Simulation summary

formula, symmetry, case, theory, computed Eg [eV], measured
rhombohedral V2Ni2BaO8, #148, -, HSE06 hybrid DFT, 4.05, -
tetragonal Au4Yb, #87, -, DFT (PBE), 0.00, -
trigonal AgSrLiTe2, #156, start: r²SCAN, GW (G₀W₀@r2SCAN), 2.59, -
tetragonal V4Fe2O13, #83, -, r2SCAN+U, 2.79, -
trigonal Cd2AgLaTe4, #156, -, r2SCAN+rVV10, 1.35, -
tetragonal Sr2SiO4, #139, -, DFT (PBE), 4.18, -
trigonal GaLiSe2, #152, -, rev-vdW-DF2, 1.85, "GaLiSe2 (Pna21): band gap = 3.34 eV (single crystal, 298 K)"
PbBiO2Br, I4mm, -, HSE06 hybrid DFT, 2.63, PbBiO2Br (anti-ThCr2Si2 type): band gap = 2.47 eV
monoclinic CuPS, #9, -, HSEsol, 1.94, -
monoclinic YO2H2Cl, #11, -, DD-r2SCANH with spin-orbit coupling, 7.72, -
orthorhombic Al2MgS4, #74, -, DD-RSH-CAM, 3.09, "Al2MgS4 (Pnma): optical gap = 4.33 eV (at 13 K, by optical absorption, on a single crystal)"
tetragonal Ga2AgLiS4, #82, -, HSE06 hybrid DFT, 3.21, -
trigonal BiAgS2, #164, -, DD-r2SCANH with spin-orbit coupling, 0.88, "BiAgS2 (cubic distorted rocksalt, Fm-3m): optical gap = 0.9 eV (bulk)"
tetragonal Pt4SbSe3, #111, -, r2SCAN meta-GGA, 0.00, -
rhombohedral LaNa3Br6, #148, -, HSE06 hybrid DFT, 5.62, -
NaTl2GaF6, Fm-3m, -, HSE06 hybrid DFT, 5.69, -
tetragonal InZn2Os2, #139, -, r2SCAN meta-GGA, 0.00, -
monoclinic NiGeTe, #7, non-spin-polarized, r2SCAN meta-GGA, 0.00, -
cubic VNa6H8, #225, -, r2SCAN meta-GGA, 1.99, -
monoclinic Zn2Ca2SiN4, #12, -, HSE06 hybrid DFT, 1.97, -
rhombohedral PbLi2F6, #148, -, HSE06 hybrid DFT, 5.28, -
monoclinic KHSO4, #14, -, an optimally tuned hybrid, 10.18, -
Ti5Te3, P63/mcm, -, DFT (PBE), 0.00, -
LiBiSe2, P-3m1, -, HSE06 hybrid DFT, 1.56, -